GGA-PBE predicts that Sc4InAl2N7 (scandium indium aluminum nitride) (R3m, #160) has an a-axis lattice constant of 3.144 Å, a unit-cell edge length c of 53.37 Å, a density of 4.869 g/cm3, a mean nearest-neighbor separation of 2.195 Å, a min. N–1NN distance of 2.139 Å and a longest N–X distance (X = first-shell neighbor) of 2.301 Å.

GGA-PBEsol predicts that In2GaAlO6 (indium gallium aluminum oxide) (P-6m2, #187) has a bulk modulus B of 191 GPa.

PBE+D3 gives Ag2PbAsI (P3m1, #156) ((0001) biaxial strain, ε = +1.5%) an energy difference ΔE with respect to the unstrained lattice of 1.973 meV atom⁻¹ and a mean in-plane stress (negative in compression) of 0.764 GPa.

GGA-PBEsol gives CaLa2FeO6 (calcium lanthanum iron oxide) (R-3, #148) ([0001] axis strained uniaxially by -0.5%) an a-axis lattice constant of 5.773 Å, a unit-cell edge length c of 13.15 Å, a density of 6.163 g/cm3, a mean nearest-neighbor separation of 2.025 Å, a min. Fe–1NN distance of 1.890 Å and a longest Fe–X distance (X = first-shell neighbor) of 1.890 Å.

r²SCAN gives LiAu2CuSe2 (P-6m2) (remark: doubtful) an average DOS within approximately ±0.2 eV of the Fermi level of 0.118 states/eV per atom.

PET-OMat-S (machine-learned potential) predicts that Si5C4Ge (R3m) (remark: without LO-TO splitting) has a maximum zone-center phonon frequency (no LO-TO splitting) of 864 cm-1.

MACE-MPA-0+D3(BJ) (machine-learned potential) gives CdSnGe2O7 (C2, #5) (-2.4% (001) biaxial strain, out-of-plane dimension fixed) an energy difference ΔE with respect to the unstrained lattice of 13.28 meV atom⁻¹ and a mean in-plane stress (negative in compression) of -7.081 GPa.

GGA-PBE predicts that a sheet of PtSSe (remark: doubtful) has an electron affinity χ of 4.84 eV.

GFN1-xTB (tight binding) predicts that In5Ga3N8 (P-4) has an elastic modulus C44 of 46.80 GPa.

MACE-MPA-0 (machine-learned potential) gives NbZrSnO6 (P3m1) a heat of formation of -2.52 eV per atom.

rSCAN gives Ag4FCl3 (P4/mmm, #123) ((110) biaxial strain, ε = +1%) an effective mass of electrons of 0.31 m_0.

MACE-MPA-0+D3(BJ) (machine-learned potential) gives In3Al3AsSb5 (Pmm2, #25) a V/N of 30.5 Å3/atom.

SevenNet-l3i5 (machine-learned potential) predicts that As (arsenic) (Pm-3m, #221) has a V/N of 20.3 Å3/atom. As measured, As (R-3m) has a volume of 21.30 Å³/atom (4 K, diffraction).

PET-OMat-S (machine-learned potential) predicts that gamma-stannous fluoride ([001] axis strained uniaxially by +1.5%) has an energy difference ΔE with respect to the unstrained lattice of 0.243 meV atom⁻¹ and an applied uniaxial stress (σ > 0 for tension) of 0.276 GPa.

GGA-PBE predicts that orthorhombic Tl-2201 (Cmce, #64) (-2.4% (001) biaxial strain, out-of-plane dimension fixed) has a mean nearest-neighbor separation of 2.139 Å, a min. Tl–1NN distance of 2.026 Å and a longest Tl–X distance (X = first-shell neighbor) of 2.084 Å.

GLLB-SC gives Al2TaNbN4O2 (P1) (-2.4% uniaxial strain along [100]) a calculated band gap Eg of 4.90 eV.